Calculated properties

MgVO3 (C2/m) was studied in the learned potential PET-OMATPES, at its own relaxed structure and not DFT's, where its mean atomic volume of the MLFF-optimized structure equals 12.89 A^3/atom, its ML-potential energy of formation for structures optimised with the same potential equals -2.730 eV/atom and its formation energy with respect to competing phases, with relaxations and energies from the same ML interatomic potential equals 42 meV/atom. In experiments on MgVO3 (Cmmm), the volume is 13.88 Å³/atom (diffraction).
tetragonal Ba2CrO6Pa (No. 123) was studied in the learned potential PET-OMATPES, at its own relaxed structure and not DFT's, where its mean atomic volume of the MLFF-optimized structure equals 15.08 A^3/atom, its ML-potential energy of formation for structures optimised with the same potential equals -3.266 eV/atom and its formation energy with respect to competing phases, with relaxations and energies from the same ML interatomic potential equals 74 meV/atom.
tetragonal S3Zn (No. 113) was studied in the learned potential PET-MAD, at its own relaxed structure and not DFT's, where its mean atomic volume of the MLFF-optimized structure equals 26.22 A^3/atom, its ML-potential energy of formation for structures optimised with the same potential equals -0.367 eV/atom and its formation energy with respect to competing phases, with relaxations and energies from the same ML interatomic potential equals 131 meV/atom.
Within the learned potential PET-MAD, at its own relaxed structure and not DFT's, cubic AlGaIr (No. 216) is found to have a mean atomic volume of the MLFF-optimized structure of 17.08 A^3/atom, a ML-potential energy of formation for structures optimised with the same potential of -0.583 eV/atom and a formation energy with respect to competing phases, with relaxations and energies from the same ML interatomic potential of 137 meV/atom.
Within the learned potential PET-OMATPES, at its own relaxed structure and not DFT's, cubic Cr4GeMnSe8 (No. 216) is found to have a mean atomic volume of the MLFF-optimized structure of 22.11 A^3/atom, a ML-potential energy of formation for structures optimised with the same potential of -0.845 eV/atom and a formation energy with respect to competing phases, with relaxations and energies from the same ML interatomic potential of 23 meV/atom.
Within the learned potential PET-OMATPES, at its own relaxed structure and not DFT's, orthorhombic AlCr2O8W (No. 44) is found to have a mean atomic volume of the MLFF-optimized structure of 9.88 A^3/atom, a ML-potential energy of formation for structures optimised with the same potential of -2.500 eV/atom and a formation energy with respect to competing phases, with relaxations and energies from the same ML interatomic potential of 21 meV/atom.
Within the learned potential PET-OMATPES, at its own relaxed structure and not DFT's, tetragonal N8U9 (No. 139) is found to have a mean atomic volume of the MLFF-optimized structure of 15.10 A^3/atom, a ML-potential energy of formation for structures optimised with the same potential of -1.406 eV/atom and a formation energy with respect to competing phases, with relaxations and energies from the same ML interatomic potential of 45 meV/atom.
Within the learned potential PET-MAD, at its own relaxed structure and not DFT's, Mo3Ru3BP2 (P-62m) is found to have a mean atomic volume of the MLFF-optimized structure of 12.95 A^3/atom, a ML-potential energy of formation for structures optimised with the same potential of -0.329 eV/atom and a formation energy with respect to competing phases, with relaxations and energies from the same ML interatomic potential of 165 meV/atom.
Within the learned potential PET-OMATPES, at its own relaxed structure and not DFT's, hexagonal BBeU (No. 194) is found to have a mean atomic volume of the MLFF-optimized structure of 12.40 A^3/atom, a ML-potential energy of formation for structures optimised with the same potential of -0.098 eV/atom and a formation energy with respect to competing phases, with relaxations and energies from the same ML interatomic potential of 249 meV/atom.
ZnGa2O4 (I-4) was studied in the learned potential PET-MAD, at its own relaxed structure and not DFT's, where its mean atomic volume of the MLFF-optimized structure equals 12.86 A^3/atom, its ML-potential energy of formation for structures optimised with the same potential equals -1.889 eV/atom and its formation energy with respect to competing phases, with relaxations and energies from the same ML interatomic potential equals 134 meV/atom.
triclinic F8MnSb (No. 2) was studied in the learned potential PET-OMATPES, at its own relaxed structure and not DFT's, where its mean atomic volume of the MLFF-optimized structure equals 13.02 A^3/atom, its ML-potential energy of formation for structures optimised with the same potential equals -2.564 eV/atom and its formation energy with respect to competing phases, with relaxations and energies from the same ML interatomic potential equals 30 meV/atom.
Within the learned potential PET-OMATPES, at its own relaxed structure and not DFT's, tetragonal ClLi9Mn2P4 (No. 87) is found to have a mean atomic volume of the MLFF-optimized structure of 16.04 A^3/atom, a ML-potential energy of formation for structures optimised with the same potential of -0.898 eV/atom and a formation energy with respect to competing phases, with relaxations and energies from the same ML interatomic potential of 23 meV/atom.